DFT results

Ge2Te3 [P-31m] | rev-vdW-DF2 | computed energy gap 0.0 eV
CdCu2SiSe4 [I-42m] | DD-RSH-CAM with spin-orbit coupling | computed energy gap 1.9 eV
BeCd3S4 [I-42m] | HSE06 with spin-orbit coupling | computed energy gap 2.7 eV
GaLi3SiO5 [Pna21] | DD-RSH-CAM with spin-orbit coupling | computed energy gap 8.2 eV
Sr3P14 [P21/c] | DFT (r2SCAN) | computed energy gap 2.1 eV
ZrCo2O6 [P-31m] | DFT (r2SCAN) | computed energy gap 0.0 eV
perovskite ZrBaS3 | r2SCAN+rVV10 | computed energy gap 1.3 eV; vs measured: band gap = 1.85 eV (distorted perovskite, ceramic, optical measurement)
Zn2Te3O8 [C2/c] | r2SCANh | computed energy gap 4.7 eV; vs measured: band gap = 3.75 eV (single crystal, optical absorption)
AgNdO2 [R-3m] | hybrid DFT (HSE06) (remark: 4f levels left out) | computed energy gap 4.0 eV
InGaAsP [R3m] | hybrid DFT (HSE06) | computed energy gap 0.7 eV
V3AlO9 [C2/c] | DD-r2SCANH | computed energy gap 5.1 eV
Fe14VGe [Cmmm] | DFT (r2SCAN) | computed energy gap 0.0 eV
La2C2Se [C2/c] | hybrid DFT (HSE06) | computed energy gap 0.0 eV
RuYO4 [P21/c] | hybrid DFT (HSE06) | computed energy gap 1.9 eV
Ga3Se [R-3m] | r2SCAN+rVV10 | computed energy gap 0.0 eV
GeAs2Te4 [R-3m] | HSE06+D3 | computed energy gap 0.2 eV